RPBE predicts that NiSi (Pmmn) has a mean atomic volume of 11.9 Å³ per atom. When NiSi (Pnma) is measured, the volume is 12.15 Å³/atom (diffraction).
optB88-vdW gives a sheet of Mo2S3Se (P21/m) (1 layer) (remark: doubtful) a CBM depth below vacuum of 4.63 eV.
GGA-PBE predicts that ordered Al0.375In0.625N (Cm) has an alloy formation enthalpy from the P63mc parent compounds InN and AlN of 48.85 meV per atom.
DFT-LDA predicts that ordered Sn0.5Si0.5Pb (P3m1) has a density of states N(E) averaged over approximately EF ± 0.4 eV of 0.232 states/eV per atom and an alloy formation enthalpy from the P3m1 parent compounds SnSi3 and SnPb3 of 128.9 meV per atom.
HSE06@PBE predicts that a freestanding sheet of rhombohedral BN (thickness of 2 layers) (remark: doubtful) has a CBM depth below vacuum of 0.83 eV. Experiment gives BN (cubic, F-43m) an electron affinity of -0.3 eV.
GGA-PBEsol gives Ge2SiCN4O2 (P1) a mean atomic volume of 11.1 Å³ per atom.
PW91 gives K4ZnP2 (R-3m) a calculated Eg^dir of 1.023 eV.
GGA-PBE gives LiAg2 (P-3m1) a c13 of 33.44 GPa, a c33 of 97.40 GPa, a c44 of 17.67 GPa, a Hill-averaged Poisson ratio of 0.347, a longitudinal acoustic velocity (polycrystalline average) of 3.463 km/s and a transverse acoustic velocity vT in polycrystalline form of 1.676 km/s.